First-principles data

NaInSe2 in R-3m; DFT-PBE; ΔEf: -0.80 eV atom⁻¹
AlB2-type chromium diboride; DFT (r2SCAN); atomic volume: 7.8 A^3/atom; vs measured: volume = 7.82 Å³/atom (diffraction)
β-tripotassium hexafluoroaluminate in I4/m; r2SCAN+rVV10; ΔEf: -3.48 eV atom⁻¹; vs measured: K3AlF6 (I41/a): formation enthalpy = -3358.1 kJ/mol, or -3.4804 eV/atom
zinc-blende AlAs in F-43m; RPBE; a-axis lattice constant: 5.772 Å; vs measured: a = 5.66 Å (298 K)
Ba4Ge3S9Cl2 in P63; DFT-PBEsol; a-axis lattice constant: 9.738 Å; lattice parameter c: 11.987 Å; vs measured: a = 9.82, c = 12.054 Å (hexagonal)
Tl2BiP2S7 in C2/c; DFT (r2SCAN); atomic volume: 26.6 A^3/atom; vs measured: volume = 25.30 Å³/atom (175 K, diffraction)
LiCa3OsO6 in R-3c; MS2; μ_spin(Os): 1.27 μB; vs measured: ordered moment = 2.2 μB (for Os, neutron powder diffraction)
hübnerite (manganese tungsten oxide); BLYP; electronic part of the relative permittivity (εel): 7.36; vs measured: electronic permittivity = 5.59 (monoclinic wolframite-type, single crystal, along a, 10 K, polarized infrared reflectivity)
Ba2CuTeO6 in C2/m; DFT (r2SCAN); atomic volume: 14.2 A^3/atom; vs measured: Ba2CuTeO6 (I4/m): volume = 13.50 Å³/atom (diffraction)
WOF4 (tungsten(VI) oxytetrafluoride) in P-1; r2SCAN0; theoretical E_gap: 7.59 eV
Ba (elemental barium) in Im-3m; optB88-vdW; elastic constant C33: 13.1 GPa; elastic constant C44: 10.9 GPa; elastic constant C66: 10.9 GPa; vs measured: C44 = 10 GPa (bcc)
olivine-type Mg2GeSe4; optB88-vdW; ΔEf: -0.89 eV atom⁻¹